{"compound": "IrAl", "space_group": "P213", "method": "DFT-r2SCAN", "cell volume per atom [A^3/atom]": 14.0}
{"compound": "CeAgCd2", "space_group": "Fm-3m", "method": "DFT-PBEsol", "cell volume per atom [A^3/atom]": 22.1}
{"compound": "AlCd4Hf5", "space_group": "P4/mmm", "system": "+1.5% isotropic strain within the (001) plane", "method": "PET-MAD-S 1.6 (machine-learned potential)", "cell volume per atom [A^3/atom]": 20.5}
{"compound": "TaW6Co", "space_group": "P4/mmm", "method": "SevenNet-0 (machine-learned potential)", "cell volume per atom [A^3/atom]": 15.8}
{"compound": "GeSe2Sn", "space_group": "R-3m", "system": "+2% [11-20] uniaxial strain", "method": "DFT-PBEsol", "cell volume per atom [A^3/atom]": 24.0}
{"compound": "Bi2CdSn2", "space_group": "I4/mmm", "method": "DFT-PBEsol", "cell volume per atom [A^3/atom]": 29.3}
{"compound": "Ba4BiPS", "space_group": "I4mm", "system": "external pressure of 1 GPa", "method": "DFT-PBEsol", "cell volume per atom [A^3/atom]": 38.8}
{"compound": "B4V", "space_group": "Immm", "method": "PET-OMat-S (machine-learned potential)", "cell volume per atom [A^3/atom]": 7.9}
{"compound": "CoV3", "space_group": "Pm-3n", "system": "+1% isotropic strain within the (110) plane", "method": "HISS", "cell volume per atom [A^3/atom]": 12.0}
{"compound": "CdCu2S4Si", "space_group": "Ama2", "method": "MACE-MPA-0 (machine-learned potential)", "cell volume per atom [A^3/atom]": 20.6, "experiment": "CdCu2S4Si (Pmn21): volume 19.24 Å³/atom (diffraction)"}
{"compound": "B2Ce3N3Ni2", "space_group": "I4/mmm", "system": "+1% isotropic strain within the (001) plane", "method": "DFT-r2SCAN", "cell volume per atom [A^3/atom]": 13.0, "experiment": "unstrained B2Ce3N3Ni2 (I4/mmm): volume 13.01 Å³/atom (diffraction)"}
{"compound": "Hf2Ir3Ni3", "space_group": "Pmmm", "system": "+1.5% biaxial strain in the (010) plane", "method": "DFT-r2SCAN", "cell volume per atom [A^3/atom]": 14.3}
{"compound": "AgAuBr6Na8", "space_group": "Immm", "method": "PET-OMAD-S (machine-learned potential)", "cell volume per atom [A^3/atom]": 26.5}
{"compound": "PtSe8Sn2Zr", "space_group": "P2/m", "system": "external pressure of 2 GPa", "method": "rev-vdW-DF2", "cell volume per atom [A^3/atom]": 23.9}
{"compound": "gamma-MoNi3", "method": "DFT-HSE06", "cell volume per atom [A^3/atom]": 11.4, "experiment": "volume 11.90 Å³/atom (diffraction)"}
{"compound": "MgCd2Sn2Te5", "space_group": "R-3m", "method": "mBEEF", "cell volume per atom [A^3/atom]": 29.1}